First-principles data

With PBE+U, we obtain for BaCoV3O8 in R-3m a volume per atom of 15 Å³ per atom. With GFN1-xTB (tight binding), we obtain for SnGe in C2/m a volume per atom of 20 Å³ per atom. With PBEsol, we obtain for FeLaNi4 in P-6m2 ((11-20) plane strained biaxially by +2.4%) a volume per atom of 14 Å³ per atom. Calculations on 6H-SiC in P63mc (-1.5% uniaxial strain along [0001]) with non-SCC DFTB (tight binding) yield a volume per atom of 10 Å³ per atom. Experiment gives unstrained SiC (6-layer polytype, P63mc) a volume of 10.36 Å³/atom (diffraction). Calculations on Fe3Ni2 in P4/mmm ((001) plane strained biaxially by +2%) with PBEsol yield a volume per atom of 11 Å³ per atom. Calculations on AlAs3In2 in I-4m2 with r²SCAN yield a volume per atom of 26 Å³ per atom. With PET-OMat-S (machine-learned potential), we obtain for FeO6Pb2Ta in P4/mmm a volume per atom of 13 Å³ per atom. Calculations on Ba2HfO6Zr in P4/mmm with PBE yield a volume per atom of 15 Å³ per atom. With PBE, we obtain for GeO4Ti in Pmmm a volume per atom of 10 Å³ per atom. With PET-MAD-S 1.6+D3(BJ) (machine-learned potential), we obtain for GaIn3S2Se2 in P3m1 (pressurized to 6 GPa) a volume per atom of 23 Å³ per atom. Calculations on TaNi3 in Pmmn (-3.6% uniaxial strain along [001]) with PBEsol yield a volume per atom of 12 Å³ per atom. Experimentally, unstrained TaNi3 (Pmmn) has a volume of 12.34 Å³/atom (diffraction). Calculations on rutile HfO2 in P42/mnm with PBE (remark: doubtful) yield a volume per atom of 13 Å³ per atom. As measured, HfO2 (P21/c) has a volume of 11.53 Å³/atom (diffraction). Calculations on GaInO7Zn4 in P63/mmc with r²SCAN yield a volume per atom of 12 Å³ per atom. With r2SCAN+D3(BJ), we obtain for GeS2Se2Sn in Pm a volume per atom of 23 Å³ per atom. With PBE+D3(BJ), we obtain for Mo4SSe7 in Pm a volume per atom of 19 Å³ per atom. With PBEsol, we obtain for Cd2SSe in Pmn21 a volume per atom of 27 Å³ per atom. With PBEsol, we obtain for alpha-O3W in P4/nmm (pressurized to 8 GPa) a volume per atom of 13 Å³ per atom. Measurements on O3W (P4/nmm) at ambient pressure find a volume of 13.83 Å³/atom (diffraction). Calculations on MgO2Zn in P3m1 with PBEsol yield a volume per atom of 12 Å³ per atom. With MACE-MPA-0 (machine-learned potential), we obtain for CoGeMn in P63/mmc a volume per atom of 13 Å³ per atom. With PET-MAD-S 1.6+D3(BJ) (machine-learned potential), we obtain for anatase-type SnO2 in I41/amd a volume per atom of 14 Å³ per atom. When SnO2 (P42/mnm) is measured, the volume is 11.92 Å³/atom (diffraction). With PBE, we obtain for Fe5Ni in R-3m ((11-20) plane strained biaxially by -0.8%) a volume per atom of 14 Å³ per atom. Calculations on CHf in P63mc (input structure: variant 2 in space group P63mc) with PBE yield a volume per atom of 16 Å³ per atom. With MACE-MPA-0 (machine-learned potential), we obtain for FeSb2 in Pnnm a volume per atom of 20 Å³ per atom. In the lab, FeSb2 (Pnnm) shows a volume of 20.32 Å³/atom (diffraction). With PBEsol, we obtain for GaN3Sc2 in Immm (pressurized to 20 GPa) a volume per atom of 10 Å³ per atom.